Calculated properties

PBEsol gives Sn substituting for As in Cs2SiAs2 (Ibam) (25% Sn) (remark: doubtful: the moment doesn't fit the electron count, so bands are partly filled on this k-mesh) a net spin magnetic moment per cell of 0.776 μ_B and a maximum spin magnetic moment on a single atom of 0.136 μ_B.

PBE gives the Ni3In2Bi2(0 0 1) surface (C2/m, no. 12) (film thickness 10.4 Å) a work function Φ of 4.18 eV.

PBEsol predicts that a neutral Mn vacancy in Heusler Ni2MnIn (32-atom supercell, referenced to the pure elements) has a defect formation energy of 1.46 eV.

PBEsol predicts that the InBi(10-10) surface (P63/mmc, no. 194) (film thickness 3.6 Å) has a work function Φ of 4.45 eV.

PBE predicts that a neutral Na vacancy (site 1 of 2) in Na2NiTiO4 (P2/m, no. 10) (32-atom supercell, referenced to the pure elements) (remark: doubtful: the cell's symmetry or starting geometry may have kept it from a lower structure) has a defect formation energy of 1.97 eV.

PET-MAD-S 1.6 (machine-learned potential) gives Ga-site Hg in GaAlPSb (I212121, no. 24) (1-in-8 replacement) a substitution energy E_sub of 1.00 eV.

PBEsol gives the (11-20) surface of ScZn2Te3H (P-6m2) (5.8 Å film) an extent of the slab's atomic coordinates along the surface normal of 6.465 angstrom and a min. internuclear distance of 1.917 angstrom.

r²SCAN predicts that a sheet of Ge2TeSe (remark: doubtful: it includes the strain energy of another functional's geometry) has an E_form of -0.03 eV per atom.

PBEsol predicts that the ZrSnO4(0 0 1) surface (I41/amd, no. 141) (film thickness 6.9 Å) has a computed band gap E_g of 0.00 eV.

r²SCAN predicts that CaPdPb (P-62m, no. 189) has a mean density of states in a window of roughly ±0.4 eV centred on E_F of 0.431 states/eV per atom.

PBE gives Pb4SSe2Te (C2/m, no. 12) (remark: doubtful) an electron effective mass of 0.12 mₑ.

PBEsol gives Ti2CoAl3 (P4mm, no. 99) a mean density of states in a window of roughly ±0.4 eV centred on E_F of 0.817 states/eV per atom.

PBE gives the FeB-type HfSi(0 0 1) surface (Pnma, no. 62) (film thickness 5.2 Å) a specific surface energy of 2.30 J/m².

CHGNet 0.3.0 (machine-learned potential) gives MoAl12 (Im-3, no. 204) a V/N of 16.6 Å³/atom.

In the lab, Mg3Sb2 (P-3m1) shows a density of 4.088 g/cm³ (298 K). PBE gives Mg3Sb2 (C2/m, no. 12) a lattice parameter a of 7.950 angstrom, a lattice constant b of 4.604 angstrom, a c-axis lattice parameter of 7.273 angstrom, a density of 3.948 g/cc, a mean nearest-neighbour distance of 2.901 angstrom and an average distance d_avg from Sb to the 7 nearest atoms of 2.981 angstrom.

PBEsol predicts that a neutral N interstitial in VMoN2 (P-6m2) (32-atom cell) has a max. displacement of host atoms of 0.605 angstrom.

PBE predicts that InGaAl2O6 (Cm, no. 8) (remark: doubtful) has a hole effective mass m_h* harmonically averaged over directions of 1.033 mₑ.

PET-MAD-S 1.6 (machine-learned potential) gives Ga2AlP2As (P3m1, no. 156) a softest optical mode frequency at q = 0 (negative if unstable) of 66.88 cm⁻¹.

PBEsol predicts that the Au3Cd2(0 0 1) surface (C2/m, no. 12) (film thickness 9.5 Å) has a work function Φ of 4.52 eV.

revPBE+D3(BJ) gives Li2AuAlAs2 (R3m) (remark: doubtful: it includes the strain energy of another functional's geometry) an E_form of -0.42 eV per atom.

PBEsol gives Si-site Ge in TiSi (Cmmm, no. 65) (with 12.5% germanium) a mean density of states in a window of roughly ±0.4 eV centred on E_F of 0.601 states/eV per atom.

Experiment gives Te (P3121) a work function of 4.95 eV. LDA gives the t-Te(10-11) surface (film thickness 8.5 Å) a work function Φ of 4.85 eV.

Experiment gives CuI (F-43m) a band gap of 2.95 eV (298 K). PBE predicts that zinc-blende CuI has a computed width of the largest electronic gap close to E_F of 1.079 eV and a computed E_LUMO − E_HOMO of 1.079 eV.

PBEsol predicts that Zn5S3TeSe (P1, no. 1) has a mixing energy relative to Zn5S3Se2 and Zn5S3Te2 in the C2 structure of 3.615 meV atom⁻¹.